Calculated properties

Within HSE06, Zr3Rh2PdAlIn2 (Amm2, No. 38) is found to have a calculated E_g of 0.0 eV.
a (10-10)-oriented Y3PtAl3Ge2 surface (P-62m, No. 189) (18.0 Å thick film) was studied in r2SCAN+D3(BJ)+SOC, where its calculated E_g equals 0.0 eV.
alpha-cristobalite GeO2 was studied in PBE0-1/3, where its calculated E_g equals 7.2 eV. In the lab, GeO2 (rutile, P42/mnm) shows a band gap of 4.68 eV (10 K, optical absorption).
Mg2C3 (Pnnm, No. 58) was studied in HSE12s, where its calculated E_g equals 2.4 eV.
Within HISS, a (110)-oriented Ta3W5 surface (P4/mmm, No. 123) (11.3 Å thick film) is found to have a calculated E_g of 0.0 eV.
Within rVV10, La3ScI4Br4 (Cm, No. 8) is found to have a calculated E_g of 0.0 eV.
Within BEEF-vdW, SrLa4Te5 (I4/mmm, No. 139) is found to have a calculated E_g of 0.0 eV.
Zn4Te3Se (R-3m) was studied in HSE06+D3, where its calculated E_g equals 1.7 eV.
a (100)-oriented SnHg3Se4 surface (I-42m, No. 121) (12.5 Å thick film) was studied in r²SCAN, where its calculated E_g equals 0.7 eV.
a (101)-oriented Ti4CoSn surface (P4/mcc, No. 124) (6.0 Å thick film) was studied in LDA, where its calculated E_g equals 0.0 eV.
Within GGA-PBEsol, HfZr2Ni4Ge2Si2 (Immm) is found to have a calculated E_g of 0.0 eV.
TiCu2F8 (P-3m1, No. 164) was studied in r2SCAN+SOC, where its calculated E_g equals 0.6 eV.
A slab model of the (010) surface of TaWMo2 (around 9 Å in thickness, indices relative to the ordered structure's axes, outermost Mo exchanged for Ru) was studied in rMS-RPBEl, where its calculated E_g equals 0.0 eV.
Within HISS, the (11-20) surface of 1T-PdSe2 (P-3m1) (7.5 Å film) is found to have a calculated E_g of 0.0 eV. Measurements on bulk PdSe2 (layered pentagonal, Pbca) find a band gap of 0.5 eV (optical transmission and reflection).
ScAlInGaO6 (R3) was studied in HSE06, where its calculated E_g equals 4.8 eV.
Within HSE06, the (010) surface of CaIrO4 (P21/c) (5.1 Å film) is found to have a calculated E_g of 1.5 eV.
Within HSE06, a (110)-oriented HfZr3CN3 surface (P4mm, No. 99) (11.4 Å thick film) is found to have a calculated E_g of 0.0 eV.
Fe3CoN4 (P-43m) was studied in LDA, where its calculated E_g equals 0.0 eV.
a (110)-oriented MnFePtNi3 surface (P4mm, No. 99) (3.7 Å thick film) was studied in HSE06, where its calculated E_g equals 0.0 eV.
A slab model of the (11-20) surface of Ru2Co2NiAl5 (film thickness ~8 Å, plane indexed on the ordered lattice) was studied in vdW-DF3-opt1, where its calculated E_g equals 0.0 eV.
Within HSE12, a (100)-oriented CuIn2PSe2 surface (I-4m2, No. 119) (4.1 Å thick film) is found to have a calculated E_g of 1.7 eV.
BaIr2B2 (I4/mmm, No. 139) was studied in HSE06, where its calculated E_g equals 0.0 eV.
Within HSE06, Ta2Nb3Ni (R-3m, No. 166) is found to have a calculated E_g of 0.0 eV.
Within r2SCAN+SOC, YZrP2 (R-3m, No. 166) is found to have a calculated E_g of 0.0 eV.